First-principles data

GeSb2Se2Te2 (space group R3m), Pb substituting for Sb (next to 6 Se), 1 in 8 by rev-vdW-DF2 => computed widest gap near the Fermi level 0.264 eV, computed gap between filled and empty levels 0.000 eV
ordered Sc0.5Ga0.5N (space group R-3m) by DFT-LDA => computed widest gap near the Fermi level 1.359 eV, computed gap between filled and empty levels 1.359 eV
β-N4Si3, C_N (site 2 of 2), 1 in 24 by HSE06@PBE => computed widest gap near the Fermi level 2.752 eV, computed gap between filled and empty levels 2.325 eV, net spin moment of the cell 1 μB, largest spin moment on one atom 0.226 μB; vs expt.: undoped N4Si3 (amorphous): band gap 5.0 eV (approximate value)
alpha-Bi2O5Se (space group Aem2), neutral V_O (site 4 of 6), 32-atom cell by r²SCAN+D4 => computed widest gap near the Fermi level 2.037 eV, computed gap between filled and empty levels 2.037 eV
CO2 (space group Ima2) by HSE06@PBE => computed widest gap near the Fermi level 9.441 eV, computed gap between filled and empty levels 9.441 eV
YSc5N6 (space group C2/m) by HSEsol => computed widest gap near the Fermi level 0.878 eV, computed gap between filled and empty levels 0.878 eV
2H-AgCoO2 (space group P63/mmc), neutral O vacancy, 32-atom cell by HSE06 hybrid DFT => computed widest gap near the Fermi level 2.185 eV, computed gap between filled and empty levels 2.185 eV
GeO6Si2 (space group C2), neutral O_i, 36-atom cell by HSE06@PBE => computed widest gap near the Fermi level 5.791 eV, computed gap between filled and empty levels 5.791 eV
Al2AsInP2 (space group Cm), Se_P (site 3 of 4), 25% Se by DFT (PBEsol) => computed widest gap near the Fermi level 0.473 eV, computed gap between filled and empty levels 0.000 eV
Sn4GeSeTe4 (space group Cm), neutral Ge-on-Te antisite (site 3 of 4), 30-atom cell by DFT (PBE) => computed widest gap near the Fermi level 0.238 eV, computed gap between filled and empty levels 0.000 eV
In3Al5N8 (space group Pm) by r2SCAN meta-GGA => computed widest gap near the Fermi level 2.054 eV, computed gap between filled and empty levels 2.054 eV
AlAsAuBr (space group Cc), Ga_Al, 1 in 8 by PBE+D3 => computed widest gap near the Fermi level 1.517 eV, computed gap between filled and empty levels 1.517 eV
Ge3Sn3N8 (space group Pm) by rev-vdW-DF2 => computed widest gap near the Fermi level 0.699 eV, computed gap between filled and empty levels 0.699 eV
ordered Cd0.5Zn0.5S0.5Se0.5 (space group P3m1), In_Cd (next to 1 S and 3 Se), 1 in 8 by DFT-LDA => computed widest gap near the Fermi level 0.526 eV, computed gap between filled and empty levels 0.000 eV; vs expt.: Cd0.5Zn0.5S0.5Se0.5 (wurtzite, P63mc): band gap 2.45 eV (film, 300 K, optical transmission)
Ag2O3 (space group Fdd2) by PBE+D4 => computed widest gap near the Fermi level 0.334 eV, computed gap between filled and empty levels 0.334 eV
Ruddlesden–Popper F4K2Ni, Cu_Ni, 1 in 4 by AM05 => computed widest gap near the Fermi level 2.057 eV, computed gap between filled and empty levels 0.000 eV
ordered Mg0.5Zn0.5SnO3 (space group R3), Cu_Zn, 1 in 4 by HSE06+D3(BJ) (remark: doubtful) => computed widest gap near the Fermi level 2.032 eV
ordered WS1.25Se0.75 (space group Pm) by PBE0 => computed widest gap near the Fermi level 2.050 eV, computed gap between filled and empty levels 2.050 eV
cristobalite-type BPO4 (space group I-4) by DFT (PBE) => computed widest gap near the Fermi level 7.204 eV, computed gap between filled and empty levels 7.204 eV
ordered Hf0.75Zr0.25S1.5Se0.5 (space group Cm), neutral Se_S (site 4 of 6), 24-atom cell by HSE06@PBE => computed widest gap near the Fermi level 1.246 eV, computed gap between filled and empty levels 1.246 eV
BiSb3Se3Te3 (space group P1) by PBE0 => computed widest gap near the Fermi level 1.121 eV, computed gap between filled and empty levels 1.121 eV
As5Ga6Sb (space group P1) by HSEsol => computed widest gap near the Fermi level 0.733 eV, computed gap between filled and empty levels 0.733 eV
Al2AsSb (space group P3m1), Te substituting for As, 1 in 9 by PBEsol0 => computed widest gap near the Fermi level 0.604 eV, computed gap between filled and empty levels 0.159 eV, net spin moment of the cell 1 μB, largest spin moment on one atom 0.038 μB
Si3As4 (space group P31c) by DFT (PBE) => computed widest gap near the Fermi level 0.288 eV, computed gap between filled and empty levels 0.288 eV
ordered Hf0.5Zr0.5GeO4 (space group I-4) by DFT-LDA => computed widest gap near the Fermi level 3.740 eV, computed gap between filled and empty levels 3.740 eV
ordered Sn0.1Si0.4Ge0.5 (space group I-4) by DFT (PBEsol) => computed widest gap near the Fermi level 0.483 eV, computed gap between filled and empty levels 0.483 eV
In6NP5 (space group P2) by B3LYP => computed widest gap near the Fermi level 1.005 eV, computed gap between filled and empty levels 1.005 eV
H3ISr2 (space group P-3m1) by HSEsol => computed widest gap near the Fermi level 2.787 eV, computed gap between filled and empty levels 2.787 eV
ordered Mg0.5Zn0.5O (space group Pmn2_1), neutral Zn_Mg, 32-atom cell by DFT (PBE) => computed widest gap near the Fermi level 1.694 eV, computed gap between filled and empty levels 1.694 eV; vs expt.: Mg0.5Zn0.5O (alloy): band gap 4.5 eV (film)
tetragonal HfO2, Lu_Hf, 1 in 8 by DFT (PBEsol) => computed widest gap near the Fermi level 4.522 eV, computed gap between filled and empty levels 0.000 eV; vs expt.: undoped HfO2 (phase not stated): band gap 5.8 eV
BaTiO3 (space group Amm2), Fe substituting for Ti, 1 in 6 by HSE06 hybrid DFT => computed widest gap near the Fermi level 1.629 eV, computed gap between filled and empty levels 1.629 eV, net spin moment of the cell 4 μB, largest spin moment on one atom 3.478 μB; vs expt.: undoped BaTiO3 (tetragonal, P4mm): band gap 3.3 eV
α-CdO4S, Cu_Cd, 1 in 4 by r²SCANh (remark: doubtful) => computed widest gap near the Fermi level 2.351 eV